{"formula": "Pt₂AgZn", "sg": "P4/mmm", "xc": "r2SCAN+D3(BJ)-ATM", "theoretical band-gap energy [eV]": 0.00}
{"formula": "potassium lanthanum sulfide", "sg": "R-3m", "case": "+1.5% uniaxial strain along [1-100]", "xc": "SOGGA", "volume per atom [Å³ per atom]": 28.1, "measured": "unstrained KLaS2 (R-3m): volume 28.79 Å³/atom (300 K, diffraction)"}